DFT results

* VSi2 (P6222), (20-21) surface, outer planes as cut: VSi2/Si/VSi/VSi2 at depths of 0.0/0.6/0.7/1.3 Å: rev-vdW-DF2 (remark: not checked against measurements) work function 4.3 eV; vs lab value: VSi2 (P6222): work function 3.2 eV (298 K)
* Co(2 ML)/Cu(100) (pseudomorphic): RPBE (remark: the added element's arrangement is assumed) work function 4.2 eV
* Ru (P63/mmc), (0001) cleavage with B occupying interstitial sites on the fracture plane, Γ_B = 3.95 nm⁻² (1 per 4 primitive 2D cells), cell charge q = 0, cut between atomic planes spaced by 2.13 Å, post-cleavage state with B on the geometry-optimized surface: r2SCAN meta-GGA work function (of the face with B) 5.5 eV
* W (Im-3m), (210) surface, unreconstructed, vicinal to (110): GGA-PBEsol (remark: not checked against measurements) work function 4.4 eV; vs lab value: work function 4.38 eV ((210) face)
* ScSi (Cmcm), (010) surface, outer planes as cut: Si/Sc/Sc/Si at depths of 0.0/0.6/2.8/3.3 Å, axes: 4.0 × 9.9 × 3.7 Å: optB88-vdW//rev-vdW-DF2 (remark: not checked against measurements) work function 5.0 eV
* CuAl2 (101) surface (I4/mcm), outer planes as cut: Al/Al/Cu/Al at depths of 0.0/1.2/1.5/1.9 Å, axes: 6.0 × 6.0 × 4.9 Å: RPBE//rev-vdW-DF2 (remark: not checked against measurements) work function 4.0 eV
* Ni2Si (Pnma), (101) surface, outer planes as cut: Ni/Ni/Ni/Si at depths of 0.0/0.3/0.4/0.7 Å, axes: 5.0 × 3.7 × 7.0 Å: optB88-vdW//rev-vdW-DF2 (remark: not checked against measurements) work function 5.0 eV; vs lab value: Ni2Si (Pnma): work function 4.79 eV (polycrystal)
* RhSi (201) surface (Pnma), outer planes as cut: Si/Rh/RhSi/RhSi at depths of 0.0/0.3/0.6/1.6 Å, axes: 5.6 × 3.1 × 6.4 Å: RPBE//rev-vdW-DF2 (remark: not checked against measurements) work function 4.5 eV
* Rh(111) under 3% of biaxial compression: GGA-PBEsol work function 5.4 eV
* CuAl (C2/m), (110) surface, outer planes as cut: Cu/Al/Al/Al at depths of 0.0/0.5/0.9/1.4 Å, axes: 12.1 × 4.1 × 6.9 Å: r2SCAN+rVV10//rev-vdW-DF2 (remark: not checked against measurements) work function 4.4 eV
* W(2 ML)/Mo(110) (pseudomorphic): r2SCAN+rVV10 (remark: the added element's arrangement is assumed) work function 5.0 eV
* NiSi (201) surface (Pnma), outer planes as cut: Si/Si/Ni/Si at depths of 0.0/0.3/0.6/0.8 Å, axes: 5.2 × 3.4 × 5.6 Å: r2SCAN+rVV10//rev-vdW-DF2 (remark: not checked against measurements) work function 4.9 eV; vs lab value: NiSi (Pnma): work function 4.84 eV